Computed values

formula	space group	system	theory	remark	result	experimental value
ordered In0.25Al0.75Sb	#215	P = 1 GPa	WC	-	calculated direct gap Eg,dir 0.903 eV	-
GaS	R-3m	+1.5% shear strain between [11-20] and [0001]	BEEF-vdW	-	strain-induced change in total energy 0.062 meV per atom; τ_shear 0.033 GPa	-
SrIn2I4	#12	(010) biaxial strain, ε = -0.8%	r²SCAN+rVV10	-	longest I–neighbour distance in the first coordination sphere 3.645 Å; ε⊥ (normal to the (010) plane) 0.691 %	-
CuPtF6	#148	under uniaxial strain of -2% in the [0001] direction	SevenNet-0 (machine-learned potential)	-	V/N 13 Å^3/atom	unstrained CuPtF6 (P-1): volume 12.28 Å³/atom (diffraction)
SrSnSe2	#166	-	BEEF-vdW	without LO-TO splitting	highest-frequency Γ mode without LO–TO splitting 141 cm⁻¹	-
Ba3Ga3Ge2SbO14	#150	-	MACE-MPA-0 (machine-learned potential)	-	ΔHf -2.3 eV atom⁻¹	-
CaCuAgIn	#216	-	HSE06	without LO-TO splitting	highest-frequency Γ mode without LO–TO splitting 206 cm⁻¹	-
beta-Al2TiO5	-	-	B1WC	-	calculated direct gap Eg,dir 4.821 eV	-